CrCuP<sub>2</sub>S<sub>6</sub> (Cc, No. 9) / DFT (PBE) / cell volume per atom: 23 A^3/atom; vs measured: CrCuP2S6 (Pc): volume = 19.53 Å³/atom (diffraction)
FeMoCl4 (I4/m) / r2SCAN+U+rVV10 / cell volume per atom: 26 A^3/atom
KO (I4/mmm, No. 139) / r2SCAN+U / E<sub>f</sub>: -0.9 eV atom⁻¹; vs measured: K2O2 (Cmce): formation enthalpy = -494.1 kJ/mol, or -1.28 eV/atom (298.15 K)
GeClF<sub>3</sub> (Cmc2<sub>1</sub>, No. 36) / r2SCAN+D4 / magnetic moment per atom: 0.0 μB/atom
CoK<sub>2</sub>O<sub>3</sub> (C2/m, No. 12) / r2SCAN+rVV10 / E<sub>f</sub>: -1.5 eV atom⁻¹
Bi<sub>2</sub>CaTe<sub>4</sub> (R-3m, No. 166) / r2SCAN+rVV10 / E<sub>f</sub>: -0.7 eV atom⁻¹
Hf<sub>2</sub>GeN<sub>2</sub>S<sub>2</sub> (R-3m, No. 166) / DFT (PBE) / density: 7.77 g/cm^3 / cohesive energy per atom: 5.98 eV atom⁻¹
TiMn3Pt4 (Pm-3m) / r2SCAN meta-GGA (remark: the magnetic order is undecided) / magnetic moment per atom: 0.4 μB/atom
InK<sub>2</sub>IO<sub>6</sub> (R3, No. 146) / DFT (PBE) / cell volume per atom: 17 A^3/atom
ReMoWB<sub>6</sub> (P3m1, No. 156) / r2SCAN meta-GGA / cell volume per atom: 9 A^3/atom
ZnAuCa (Pnma, No. 62) / DFT (PBE) / B<sub>0</sub>: 59 GPa
CdTlI<sub>3</sub> (Pnma, No. 62) / r2SCAN+rVV10 / shear modulus: 10 GPa / Young's modulus: 26 GPa
TaTiZrB<sub>6</sub> (P-6m2, No. 187) / r2SCAN meta-GGA / cell volume per atom: 9 A^3/atom
Eu<sub>3</sub>CaSi<sub>2</sub>O<sub>8</sub> (P-3m1, No. 164) / r2SCAN meta-GGA / cell volume per atom: 14 A^3/atom
Ga<sub>2</sub>Ni<sub>2</sub>MnTi (P6<sub>3</sub>/mmc, No. 194) / DFT (PBE) / cell volume per atom: 13 A^3/atom
Ba2Lu2S5 (Cmc21) / r2SCAN+rVV10 / magnetic moment per atom: 0.0 μB/atom
Lu2ScGe2 (P4/mbm) / r2SCAN meta-GGA / magnetic moment per atom: 0.1 μB/atom
cubic RbNiF3 (Pm-3m), start: HSE06 / G0W0 from HSE06 / bandgap from single-shot GW on top of HSE06: 8.87 eV / minimum spin-conserving direct band gap (HSE06+G0W0): 8.89 eV / energy separation between spin-up and spin-down conduction band minima from one-shot GW on HSE06: 0.00 eV / VBM spin splitting (G0W0, HSE06 starting point): 0.00 eV
Pt<sub>4</sub>KGe<sub>2</sub> (R-3m, No. 166), spin polarisation off / r2SCAN meta-GGA / computed bandgap: 0.0 eV
MnBaGe (P4/nmm, No. 129) / r2SCAN meta-GGA / max. atomic moment: 4.08 μB / spontaneous magnetization: 0.00 T / unsigned degree of spin polarisation at E<sub>F</sub>: 0.0 % / ferromagnetic stabilization energy relative to the lowest competing magnetic order: -233 meV per magnetic atom; vs measured: ordered moment = 3.7 μB (powder, for Mn, neutron diffraction)
LaSbSiO<sub>6</sub> (P-31c, No. 163) / r2SCAN meta-GGA / magnetic moment per atom: 0.0 μB/atom
WAgF₈ (P2₁) / r2SCAN+U / E<sub>f</sub>: -2.3 eV atom⁻¹
UO3 (Pm-3m) / r2SCAN meta-GGA / density: 6.69 g/cm^3 / cohesive energy per atom: 6.72 eV atom⁻¹; vs measured: density = 6.67 g/cm³ (δ, X-ray)
BeCO<sub>3</sub> (Pma2, No. 28) / HSE06 hybrid DFT / computed smallest direct gap: 8.01 eV